First-principles data

compound; space group; case; functional; result; lab value
SnAl4SiS2; I-4, no. 82; -; r2SCAN; calculated smallest direct gap 1.546 eV; -
AuNCO; Cmcm, no. 63; -; evGW0@r2SCAN; calculated smallest direct gap 2.600 eV; -
fluorite HfO2; -; -; PBEsol; calculated smallest direct gap 3.747 eV; HfO2 (monoclinic, P21/c): smallest direct gap 5.61 eV (powder, 300 K, diffuse reflectance)
Ba3Lu4O9; R32; +1% biaxial strain in the (0001) plane; HSE06; calculated smallest direct gap 4.631 eV; unstrained Ba3Lu4O9 (R3): band gap 5.64 eV (powder, diffuse reflectance)
SnGeSi4; Imm2; at 2 GPa; M05-2X; calculated smallest direct gap 2.653 eV; -
Ga7NAs6; R3, no. 146; fixed Al7NAs6 cell; HSE06; calculated smallest direct gap 1.192 eV; -
KCu3S2; P-3m1; -; rVV10; calculated smallest direct gap 1.434 eV; KCu3S2 (C2/m): band gap 1.46 eV (powder, UV-vis absorption)
ZrOHI; R-3m, no. 166; -; HSE06+D3(BJ); "calculated smallest direct gap 3.178 eV; hole mass (harmonic mean over directions) 0.475 m_e; shear modulus (Hill average) 36.51 GPa; Young's modulus (Hill average) 91.99 GPa; elastic constant C11 195.8 GPa; elastic constant C12 52.33 GPa"; -